With PBEsol, we obtain for monoclinic ordered Mg$_{0.4}$Zn$_{0.6}$O in Cm a G$_{VRH}$ of 41.57 GPa, a Hill Young's modulus E$_{H}$ of 113.0 GPa, a ν$_{H}$ of 0.359, a longitudinal acoustic velocity (polycrystalline average) of 6.438 km s⁻¹ and a speed of sound (shear waves, polycrystal) of 3.018 km s⁻¹.
Calculations on naumannite (Ag$_{2}$Se) with PBEsol yield a maximum phonon frequency at Γ (simulation cell) of 186.1 cm^-1.
With optB88-vdW, we obtain for rhombohedral Ag$_{5}$Sn in R32 an electronic density of states near the Fermi level (within about 0.2 eV) of 0.278 states/eV per atom.
Calculations on tetragonal Pb$_{2}$Fe$_{2}$OS$_{2}$F$_{2}$ in I4/mmm with optB88-vdW (remark: doubtful: it includes the strain energy of another functional's geometry) yield a formation energy per atom of -1.39 eV/atom.
Calculations on γ-GaSe in R3m (under uniaxial strain of +2% in the [1-100] direction, other dimensions fixed) with HSE06+D3 yield a nearest-neighbor distance averaged over all atoms of 2.458 angstrom, a shortest Ga nearest-neighbour distance of 2.452 angstrom and a largest Ga–ligand distance in the first coordination shell of 2.479 angstrom.
Calculations on hexagonal GaP in P6$_{3}$/mmc (under 2 GPa) with HSE12s yield a V/N of 16.5 Å³ per atom. In experiments on GaP (F-43m) at ambient pressure, the volume is 20.24 Å³/atom (diffraction).
Calculations on rhombohedral NaZnSeH in R-3m (under biaxial strain of -1.5% in the (11-20) plane) with r2SCAN yield a c of 31.82 angstrom, a volumetric mass density of 3.911 g/cm3, a nearest-neighbor distance averaged over all atoms of 2.087 angstrom, a shortest Se nearest-neighbour distance of 2.466 angstrom, a largest Se–ligand distance in the first coordination shell of 2.480 angstrom and a strain perpendicular to the (11-20) plane of 0.898 %.
Calculations on cubic AlB$_{3}$N$_{4}$ in P-43m (ε_[110] = -0.5%, uniaxial) with HSE06 yield a computed E$_{g}$ (direct) of 4.920 eV.
With EAM (force field), we obtain for monoclinic Al$_{4}$PtNi in P2/m (remark: doubtful: it relaxed to a cell whose proportions differ from the given one's by over 8%) a V/N of 14.8 Å³ per atom.
With HSE06, we obtain for TiS in P63/mmc (-0.8% biaxial strain in the (10-10) plane) a mean Fermi velocity ⟨v$_{F}$⟩ of 3.439 10⁵ m/s, a strain energy per atom of 1.148 meV atom⁻¹ and an average in-plane normal stress (+ tensile, − compressive) of -1.845 GPa.
With rev-vdW-DF2, we obtain for antifluorite Li$_{2}$Te a lowest optical phonon frequency at Γ (imaginary shown as negative) of 247.1 cm^-1.
Calculations on monoclinic ordered InAlTe$_{1.5}$S$_{1.5}$ in Cm with r2SCAN+D3(BJ) yield a harmonic mean of the directional hole effective masses of 0.474 m0 and a maximum phonon frequency at Γ (simulation cell) of 450.6 cm^-1.
Calculations on monoclinic Hg$_{2}$Pd$_{3}$ in C2/m with HSE06 yield a lowest optical phonon frequency at Γ (imaginary shown as negative) of 81.80 cm^-1.
With HSE06, we obtain for orthorhombic Al$_{3}$B$_{2}$As$_{5}$ in Imm2 (under biaxial strain of +3% in the (100) plane, other dimensions fixed) a nearest-neighbor distance averaged over all atoms of 2.251 angstrom, a shortest As nearest-neighbour distance of 2.144 angstrom and a largest As–ligand distance in the first coordination shell of 2.511 angstrom.
With SevenNet-l3i5 (machine-learned potential), we obtain for hexagonal ZrAuAg$_{4}$ in P6/mmm a compression modulus of 90 GPa.
Calculations on tetragonal Sc$_{2}$AsO$_{2}$ in I4/mmm with r2SCAN yield a lowest optical phonon frequency at Γ (imaginary shown as negative) of 47.42 cm^-1.
Calculations on tetragonal CaIrRuGe$_{2}$ in I-4m2 with r2SCAN yield a formation energy per atom of -0.67 eV/atom.
With HSE03, we obtain for Ti3AlC in Pm-3m (+1.2% biaxial strain in the (001) plane) a V/N of 14.6 Å³ per atom.
Calculations on cubic ordered SrS$_{0.75}$Se$_{0.25}$ in Pm-3m with PET-OMAD-S (machine-learned potential) yield a formation energy per atom of -2.17 eV/atom.
With r2SCAN, we obtain for Cr2InB in P63/mmc (on the lattice of Cr2AlB) a lowest optical phonon frequency at Γ (imaginary shown as negative) of 91.25 cm^-1.
With BEEF-vdW, we obtain for SrLaAgIn in F-43m an electronic density of states near the Fermi level (within about 0.2 eV) of 0.814 states/eV per atom and a mean Fermi velocity ⟨v$_{F}$⟩ of 3.691 10⁵ m/s.
With MACE-MPA-0 (machine-learned potential), we obtain for cubic ordered Mg$_{0.25}$Zn$_{0.75}$O in P-43m a V/N of 12.3 Å³ per atom.
With HSE06, we obtain for tetragonal La$_{2}$O in P4/mmm a computed E$_{g}$ of 0.00 eV.
Calculations on orthorhombic Hf$_{3}$NiN in Cmcm with PBEsol yield a compression modulus of 186 GPa.
With r2SCAN, we obtain for rhombohedral LaLuFe$_{2}$O$_{6}$ in R32 (remark: doubtful: the cell and its end members may not have kept one structure) a ΔE$_{mix}$ vs. R-3c LaFeO$_{3}$ and R-3c LuFeO$_{3}$ of 14.44 meV atom⁻¹.
Calculations on monoclinic Cd$_{3}$Sc$_{3}$As$_{3}$SeS$_{2}$ in Cm with LDA yield an average electron effective mass of 0.21 m0.
Calculations on cubic Co$_{7}$Ga in Fm-3m with PBEsol+SOC yield a magnetization M of 1.30 Bohr magnetons per atom.
Calculations on tetragonal AgCo$_{2}$Al$_{3}$ in P4/mmm with LDA yield an electronic density of states near the Fermi level (within about 0.2 eV) of 0.508 states/eV per atom.
Calculations on cubic NbIrSi in F-43m with PBEsol yield a computed E$_{g}$ (direct) of 0.926 eV.
With PET-OMat-S (machine-learned potential), we obtain for Sn3Ge2 in Imm2 (at 2 GPa) a V/N of 30.0 Å³ per atom.
Calculations on cubic MgYAu$_{4}$ in F-43m with r2SCAN (remark: without LO-TO splitting) yield a highest phonon wavenumber at q = 0 (without LO–TO splitting) of 217 cm^-1.
With MGGAC, we obtain for tetragonal ordered KMgP$_{0.5}$Sb$_{0.5}$ in P4mm an average electron effective mass of 0.37 m0.